Crystal	Symmetry	Case	Theory	Remark	Ionization energy [eV]	experimental value
BaCuTe2O7	Ama2, no. 40	(010) surface, outermost layer Ba, subsurface 2 O, from the bulk band edges	HSE06	-	5.7	-
CaAl2Se2S2	Cccm, no. 66	(113) surface, outermost layer CaAl2, subsurface S, from the bulk band edges	HSE06	-	6.6	-
Nd2Mn3Sb4S12	P-1, no. 2	(01-1) surface, outermost layer S, subsurface S, from the bulk band edges	r2SCAN	4f levels left out	5.1	-
CaMg(AsO4)F	C2/c, no. 15	(11-1) surface, outermost layer F, subsurface Mg, from the bulk band edges	HSE06	-	8.2	-
rhombohedral CuScO2	-	(01-12) surface, outermost layer O, subsurface CuSc, from the bulk band edges	HSE06	-	5.5	-
CuSeO4	P21/m	(120) surface, ending in O over O, from the bulk band edges	HSE06	-	9.2	-
PbZrO4	I4_1/a, no. 88	(001) surface, outermost layer 2 O, subsurface PbZr, from the bulk band edges	HSE06	-	8.0	-
ordered Cd0.5Zn0.5Se	Cm, no. 8	(010) surface, outermost layer CdZnSe2, subsurface CdZnSe2, from the bulk band edges	HSE06	-	6.2	-
Ga2GeS	I-42d, no. 122	(101) surface, outermost layer a half-occupied layer of Ga, subsurface Ge, Ga and Ge, from the bulk band edges	r2SCAN	-	5.0	-
Ag3FeF8	P1, no. 1	(010) surface, outermost layer F, subsurface F and Fe, from the bulk band edges	HSE06	-	7.9	-
fluorite CeO2	-	(331) surface, outermost layer O, subsurface Ce, from the bulk band edges	r2SCAN	-	5.9	CeO2 (Fm-3m): ionisation energy 7.55 eV (film, (111) face, photoelectron spectroscopy)
Nd3CuSnS7	P63	(10-10) surface, ending in S over S and Nd, from the bulk band edges	r2SCAN	4f levels left out	5.7	-
Cu4P3Se4	P-1, no. 2	(101) surface, outermost layer CuSe, subsurface P, from the bulk band edges	r2SCAN	-	5.2	-
orthorhombic LaGaO3	Pnma	(001) surface, ending in 2 O over O, from the bulk band edges	r2SCAN	-	6.5	-
AgTa2F12	P-1	(101) surface, ending in 2 F over F, from the bulk band edges	r²SCAN+rVV10	-	9.3	-
Hg2CdSeS2	Cmc2_1, no. 36	(100) surface, outermost layer HgS, subsurface CdSe, from the bulk band edges	HSE06	-	5.5	-
Ba3Sc4O9	R-3m, no. 166	(01-12) surface, outermost layer O, subsurface Ba, from the bulk band edges	r2SCAN	-	4.5	-
ordered Sr0.25Ca0.75F2	Pm-3m, no. 221	(110) surface, outermost layer Ca2F4, subsurface SrCaF4, from the bulk band edges	HSE06	-	8.9	-
SrCo4O8	C2/m, no. 12	(001) surface, outermost layer a half-occupied layer of Sr, subsurface 4 O, from the bulk band edges	r²SCAN+U	-	3.2	-
Y3Cu3Sb4	I-43d, no. 220	(100) surface, outermost layer a half-occupied layer of Y2Cu2, subsurface 2 Sb, from the bulk band edges	r2SCAN	-	4.0	-
Y2ZnSe4	Fd-3m	(110) surface, ending in half a plane of YSe2 over YZnSe2, from the bulk band edges	HSE06	-	6.2	-
YCuO3	Pbcm, no. 57	(100) surface, outermost layer YO2, subsurface O, from the bulk band edges	r2SCAN	-	5.8	-
ZnPdF6	R-3, no. 148	(0001) surface, outermost layer a half-occupied layer of Zn, subsurface 3 F, from the bulk band edges	HSE06	-	11.6	-
Cu3In3SiSe8	P-4	(110) surface, ending in 2 Se over CuInSi, from the bulk band edges	r²SCAN+rVV10	-	5.3	-
CaMnSn	P4/nmm, no. 129	(100) surface, outermost layer CaMnSn, subsurface CaMnSn, from the bulk band edges	HSE06	-	3.8	-
Ba3ZrS5	I4/mcm, no. 140	(112) surface, outermost layer a half-occupied layer of Ba4S2, subsurface 2 S, from the bulk band edges	HSE06	-	3.9	-
ordered Mg0.5Zn0.5Se	Cm, no. 8	(010) surface, outermost layer MgZnSe2, subsurface MgZnSe2, from the bulk band edges	r²SCAN+rVV10	-	6.2	-
Ba2TbNbO6	I4/m	(001) surface, ending in O over 2 Ba, from the bulk band edges	HSE06	4f levels left out	4.8	-
K2PO3F	Pnma, no. 62	(001) surface, outermost layer O (out of OF), subsurface F (out of OF), K, P, 2 O, K, K, 2 O, P, K, OF, OF and K, from the bulk band edges	r2SCAN	-	6.3	-
CuCdF4	I4/mcm, no. 140	(100) surface, outermost layer 2 F, subsurface CuCd, from the bulk band edges	HSE06	-	10.1	-
PrHo3S6	P2_1/m, no. 11	(001) surface, outermost layer S, subsurface HoS, from the bulk band edges	r2SCAN	4f levels left out	5.3	-
MgSc2Se4 spinel	-	(110) surface, outermost layer a half-occupied layer of Se, subsurface a half-occupied layer of Sc, a half-occupied layer of Se and MgScSe2, from the bulk band edges	HSE06	-	6.4	-